First-principles data

Task: estimate the DFT-PBE result for an isolated sheet of Sb₂Te₃ (diantimony tritelluride).
Answer: lowest zone-centre optic mode frequency (negative when imaginary) 44.54 cm⁻¹

Task: estimate the DFT-PBE result for wurtzite aluminium nitride [#186] (under uniaxial strain of +2.4% in the [0001] direction).
Answer: ε_∞ (isotropic average) 4.564, directionally averaged long-wavelength refractive index 2.136 and signed birefringence (n_ε − n_ω) 0.063
Experimentally, unstrained AlN (P63mc) has an electronic permittivity of 4.6. Experimentally, unstrained AlN (wurtzite, P63mc) has a refractive index of 2.2 (300 K).

Task: estimate the DFT-PBEsol result for ordered ZnS₀.₅Se₀.₅ [#156].
Answer: formation enthalpy -0.7 eV per atom

Task: estimate the CHGNet 0.3.0 (machine-learned potential) result for fluorite-type PtSn₂.
Answer: polycrystalline shear modulus in the Voigt-Reuss-Hill approximation 3.33 GPa, Young's modulus E in the Hill approximation 9.88 GPa, C11 109.9 GPa, C12 86.16 GPa, C44 0.87 GPa and Voigt-Reuss-Hill Poisson ratio ν_VRH 0.482

Q: What does DFT-r2SCAN give for BaTiO₃ (barium metatitanate) [#87] ((001)-plane biaxial strain: +2%) (remark: doubtful)?
A: The hole effective mass m_h* harmonically averaged over directions is 2.513 mₑ.

Q: What does DFT-r2SCAN give for fcc elemental lead (remark: doubtful)?
A: The D(E) averaged from about 0.2 eV below to about 0.2 eV above E_F is 0.486 states/eV per atom.

Task: estimate the LAK result for Li₂AuSb [#216].
Answer: D(E) averaged from about 0.2 eV below to about 0.2 eV above E_F 0.056 states/eV per atom

Q: What does DFT-PBEsol give for 3C-metallic silver (pressure: 3 GPa)?
A: The unit-cell parameter a is 4.021 Å, the D_calc is 11.02 g/cm^3, the ⟨d_NN⟩ is 2.843 Å, the shortest Ag–neighbor distance in the first coordination shell is 2.843 Å, the first-shell Ag bond distance (max.) is 2.843 Å and the volume change is -2.333 %.
Measurements on Ag (Fm-3m) at ambient pressure find a = 4.08 Å (photographic X-ray diffraction) and a density of 10.5 g/cm³ (pure).

Task: estimate the SCAN result for SrAu₂As₂ [#129].
Answer: calculated bandgap 0.0 eV

Q: What does PET-MAD-S 1.6 (machine-learned potential) give for Cs₃TiF₇ [#127] ((001)-plane biaxial strain: -1.2%)?
A: The E_strain is 0.686 meV atom⁻¹ and the average in-plane stress (σ_xx + σ_yy)/2 (tensile > 0) is -0.479 GPa.

Task: estimate the rVV10 result for TiPBr [P-6m2] (+0.75% biaxial strain in the (0001) plane).
Answer: E_strain 1.173 meV atom⁻¹ and average in-plane stress (σ_xx + σ_yy)/2 (tensile > 0) 1.046 GPa

Task: estimate the DFT-PBEsol result for Pt₂MnGa [#225] (keeping the Co₂MnGa lattice).
Answer: lowest zone-centre optic mode frequency (negative when imaginary) 144.1 cm⁻¹